{"formula": "Ta3AlC2 MAX phase", "case": "(0001) biaxial strain, ε = +3.6%", "xc": "DFT (r2SCAN)", "length of lattice vector a [Å]": 3.200, "cell parameter along the c axis [Å]": 18.66, "ρ_calc [g cm⁻³]": 11.91, "mean nearest-neighbour (NN) spacing [Å]": 2.323, "smallest first-neighbour distance of aluminum [Å]": 2.847, "maximum distance from Al to its first-shell neighbors [Å]": 3.200, "measured": "unstrained Ta3AlC2 (P63/mmc): a = 3.09, c = 19.135 Å (293 K, diffraction), density 12.2 g/cm³ (theoretical density from lattice parameters)"}
{"formula": "InAl3O6", "sg": "#8", "case": "(001) biaxial strain, ε = -0.8%", "xc": "DFT-PBEsol", "maximum distance from In to its first-shell neighbors [Å]": 2.092, "(001) out-of-plane strain [%]": 0.745}
{"formula": "TaMn2", "sg": "#194", "case": "(10-10) biaxial strain, ε = -2%", "xc": "DFT-PBEsol", "volume per atom [Å³ per atom]": 12.4, "measured": "unstrained TaMn2 (P63/mmc): volume 13.26 Å³/atom (diffraction)"}
{"formula": "Ga3InSb4", "sg": "P3m1", "xc": "DFT-PBEsol", "remark": "without LO-TO splitting", "highest optical phonon frequency at Γ [cm^-1]": 210}
{"formula": "Ta2SiS2", "sg": "R-3m", "case": "-1% biaxial strain in the (0001) plane", "xc": "PBE+D3(BJ)", "volume per atom [Å³ per atom]": 18.0}
{"formula": "HgZnTe2", "sg": "#115", "xc": "PBE+D3(BJ)", "remark": "doubtful: it includes the strain energy of another functional's geometry", "ΔEf [eV per atom]": -0.21}
{"formula": "C54-titanium disilicide", "xc": "DFT-PBE", "volume per atom [Å³ per atom]": 14.2, "measured": "volume 14.14 Å³/atom (diffraction)"}
{"formula": "Mn2AsBr", "sg": "#156", "case": "P = 1 GPa", "xc": "hybrid DFT (HSE06)", "highest spin magnetic moment among all atomic sites [μ_B]": 4.109}
{"formula": "In2Ga3P5", "sg": "#160", "xc": "DFT-PBEsol", "volume per atom [Å³ per atom]": 22.2}
{"formula": "Fe2CoNi2", "sg": "#166", "xc": "MACE-MPA-0 (machine-learned potential)", "K0 [GPa]": 166}
{"formula": "L11 PtAg", "sg": "#166", "xc": "DFT (r2SCAN)", "calculated bandgap [eV]": 0.00}
{"formula": "YGa2AlN4", "sg": "#6", "xc": "DFT (LDA)", "remark": "doubtful: it includes the strain energy of another functional's geometry", "ΔEf [eV per atom]": -1.18}
{"formula": "Ge5SiN8", "sg": "F-43m", "case": "-1% biaxial strain in the (001) plane", "xc": "DFT-PBEsol", "ρ_calc [g cm⁻³]": 6.242, "mean nearest-neighbour (NN) spacing [Å]": 1.874, "smallest first-neighbour distance of nitrogen [Å]": 1.807, "maximum distance from N to its first-shell neighbors [Å]": 2.022, "(001) out-of-plane strain [%]": 0.828}
{"formula": "delta-tungsten carbide", "case": "(0001) biaxial strain, ε = -1%", "xc": "PET-OMat-S (machine-learned potential)", "minimum optical phonon frequency ω_min at the Γ point (imaginary modes negative) [cm^-1]": 579.4}
{"formula": "alpha-cesium chloride", "case": "P = 1.5 GPa", "xc": "DFT (LDA)", "static dielectric constant ε0": 6.6, "measured": "CsCl (Pm-3m) at ambient pressure: static permittivity 6.95"}
{"formula": "ZrNbN2", "sg": "#123", "case": "(001) biaxial strain, ε = -1.5%", "xc": "revPBE", "volume per atom [Å³ per atom]": 11.3}
{"formula": "iron(III) tantalate (FeTaO4)", "sg": "#22", "case": "+0.8% uniaxial deformation along [100]", "xc": "PET-OMat-S (machine-learned potential)", "E_strain [meV/atom]": 0.571, "applied uniaxial stress (σ > 0 for tension) [GPa]": 1.937}
{"formula": "Zr6AlSiC4", "sg": "P-6m2", "xc": "PET-MAD-S 1.6 (machine-learned potential)", "minimum optical phonon frequency ω_min at the Γ point (imaginary modes negative) [cm^-1]": 56.92}
{"formula": "MnCrTi2O6", "sg": "#146", "xc": "DFT-PBE", "remark": "not the ground state", "highest spin magnetic moment among all atomic sites [μ_B]": 4.134}
{"formula": "CdSn5O6", "sg": "Cmm2", "xc": "MACE-MPA-0 (machine-learned potential)", "remark": "doubtful: it includes the strain energy of another functional's geometry", "ΔEf [eV per atom]": -1.33}
{"formula": "Ca3Ag3P2Bi", "sg": "#174", "xc": "PET-OMat-S (machine-learned potential)", "ΔEf [eV per atom]": -0.65}
{"formula": "InTe", "sg": "R3m", "xc": "MACE-MPA-0+D3(BJ) (machine-learned potential)", "volume per atom [Å³ per atom]": 35.2, "measured": "InTe (Fm-3m): volume 29.22 Å³/atom (diffraction)"}
{"formula": "HfSnS4", "sg": "#65", "xc": "DFT (r2SCAN)", "density of states within about 0.2 eV of the Fermi energy [states/eV per atom]": 0.041}
{"formula": "LaMn2Si2", "sg": "#139", "xc": "PET-OMat-S (machine-learned potential)", "volume per atom [Å³ per atom]": 17.1, "measured": "volume 17.96 Å³/atom (diffraction)"}